First-principles data

- TaAu3Zn2 (P4/mmm), on the lattice of TaCu3Zn2: DFT (PBEsol) density of states N(E) averaged over approximately E_F ± 0.2 eV 0.330 states/eV per atom, ħω_p (directional average) 7.495 eV, Drude plasma frequency for light polarized in the basal plane 8.379 eV, free-carrier plasma energy in the c direction 5.301 eV, ρ_0λ averaged over transport directions 8.563 10⁻¹⁶ Ω m², basal-plane ρλ 6.832 10⁻¹⁶ Ω m²
- WNi3 (I4/mmm): r2SCAN meta-GGA average volume per atom 11.6 Å³/atom
- gurimite (barium orthovanadate), -1.5% biaxial strain in the (0001) plane: r2SCAN meta-GGA computed energy band gap 4.21 eV [measured: unstrained Ba3V2O8 (R-3m): optical gap 3.57 eV (powder, diffuse reflectance edge)]
- AuInS2 (P-4m2): HSE06 hybrid DFT computed direct gap E_g,dir 0.240 eV
- Ti3Cu (Pm-3n): r²SCAN+SOC (remark: doubtful: the average over energy may be far from the value at the Fermi level itself, and can even change the other way) density of states N(E) averaged over approximately E_F ± 0.2 eV 1.137 states/eV per atom
- PbGe3 (Cmcm): DFT (PBEsol) Debye temperature (elastic) 229.9 K
- Nb3CoAl3Ge2 (P-62m): DFT-LDA density of states N(E) averaged over approximately E_F ± 0.2 eV 0.396 states/eV per atom
- CsRbLi2TiSe4 (P2): HSE06 hybrid DFT (remark: without LO-TO splitting) highest Γ-point phonon frequency 418 cm-1
- BiSbOS2 (P4/nmm): rVV10 E_form -0.79 eV atom⁻¹
- SrTbZn2Ga2 (P-3m1): HSE06 hybrid DFT (remark: without LO-TO splitting) highest Γ-point phonon frequency 201 cm-1
- SrPbHf2S4O2 (Imm2): DFT (PBEsol) v_t (polycrystal) 2.290 km/s, Debye temperature (elastic) 280.0 K
- LaPtSbO6 (P312): DFT-LDA average volume per atom 13.5 Å³/atom